Simulation summary

r2SCAN+rVV10 gives Cs$_{3}$VTe$_{3}$Se [No. 62] (temperature: 300) a c-axis lattice thermal conductivity at 300 K from the Boltzmann transport equation with r2SCAN of 0.19 W/m-K. DFT-r2SCAN predicts that zircon-type ScAsO4 [I41/amd] has an elastic shear modulus of 77 GPa and an E of 199 GPa. r2SCAN+rVV10 predicts that Zn$_{3}$GeP$_{2}$Se$_{2}$ [No. 115] has a crystal density of 4.82 g/cm³, an energy relative to the most stable decomposition products of 25 meV/atom and a cohesion energy of 3.23 eV/atom. DFT-PBEsol gives a (01$\bar{1}$2)-oriented Nb$_{4}$CN$_{3}$ surface [No. 156] a surface energy γ of 2.05 J/m². DFT-r2SCAN gives AgGeSbSe$_{3}$ [No. 14] a theoretical smallest direct band-gap energy E$_{g}$,dir of 1.23 eV. Boltzmann equation in the hybrid HSE06 predicts that 3R-copper(I) chromite (temperature: 300) (remark: without scattering by spins) has a mean phonon thermal conductivity at 300 K from Boltzmann transport with the HSE06 hybrid functional of 83.56 W/m-K, a lattice thermal conductivity along the least conductive direction at 300 K (BTE, HSE06) of 77.98 W/m-K and a κ$_{L}$,max/κ$_{L}$,min at 300 K (HSE06, BTE) of 1.21. Measurements on it find a thermal conductivity of 5.5 W/(m K) (polycrystal, 300 K). DFT-r2SCAN gives Nb2ZnAl5 [P4/mmm] (spin-orbit: if heavy) a r2SCAN square-wire resistivity ρ (w = 8 nm, T = 300 K, any SOC correction included) of 57.7 micro-ohm cm. DFT-r2SCAN gives the (01-12) surface of Ti2Be17 [R-3m] a surface energy γ of 2.80 J/m².